Calculations on WCo3Al2 (P4/mmm) with GGA-PBEsol yield an a-axis lattice constant of 2.735 angstrom, a c-axis lattice parameter of 9.365 angstrom, a crystallographic density Dx of 9.825 g cm⁻³, a mean NN distance of 2.457 angstrom and an average distance d_avg from Al to the 8 nearest atoms of 2.428 angstrom.

Calculations on monoclinic Ni₁₀SiSn (C2/m) with GGA-PBEsol yield a formation energy referenced to the Cmmm phases of Ni₅Sn and Ni₅Si of 23.45 meV atom⁻¹, a polycrystalline Poisson's ratio ν (Hill average) of 0.345, a vL (polycrystal) of 5.865 km/s, a transverse elastic wave velocity in the polycrystal of 2.853 km/s and a Debye temperature ΘD from the average sound velocity of 428.2 K.

With r²SCAN, we obtain for monoclinic CdCu₂GeSe₃Te (Cm) a volume per atom of 24.4 Å³/atom.

With HSE, we obtain for hexagonal CdO₂Zn (P6₃/mmc) a theoretical minimum direct band gap of 1.851 eV.

With HSE, we obtain for trigonal mercury selenide (P3₂21) (-2.25% axial strain along [11̄00] at fixed cross-section) (remark: without LO-TO splitting) an ω_max(Γ) of 237 1/cm. In experiments on unstrained HgSe (F-43m), the highest zone-centre phonon is 133 cm⁻¹ (90 K, Raman scattering).

With HSE, we obtain for trigonal As₄CaMg₅ (P3̄m1) ((101̄0) biaxial strain, ε = -1.5%) a lowest zone-center optical phonon frequency (negative if imaginary) of 64.92 1/cm.

Calculations on monoclinic Bi₅O₁₂Ti₂ (C2/m) with GGA-PBEsol yield a Debye temperature ΘD from the average sound velocity of 326.3 K.

With r²SCAN, we obtain for Rb2KInBr4 (P2/m) (-1% uniaxial strain along [001]) a theoretical band gap Eg of 3.42 eV.

Calculations on trigonal Al₃Fe₂ (P3̄m1) with SCAN yield an electronic density of states near the Fermi level (within about 0.4 eV) of 0.455 states/eV per atom and a largest local magnetic moment (spin contribution) of 2.268 μ_B.

Calculations on tetragonal ScZnZr₂ (I4̄m2) with PET-OMAD-S (machine-learned potential) yield a volume per atom of 19.8 Å³/atom.

With r²SCAN, we obtain for tetragonal AlGa₆LaN₈ (P4̄2m) a lowest zone-center optical phonon frequency (negative if imaginary) of 95.77 1/cm, an orientation-averaged phonon thermal conductivity at 300 K of 20.96 W/mK, a basal-plane (⊥ c) lattice thermal conductivity at T = 300 K of 24.85 W/mK, a lattice thermal conductivity κL along c at 300 K of 13.19 W/mK and an average lattice thermal conductivity of the isotopically pure crystal at 300 K of 21.66 W/mK.

Calculations on Ga2Al3As5 (R3m) (at 4 GPa) with HSE yield a theoretical band gap Eg of 1.88 eV.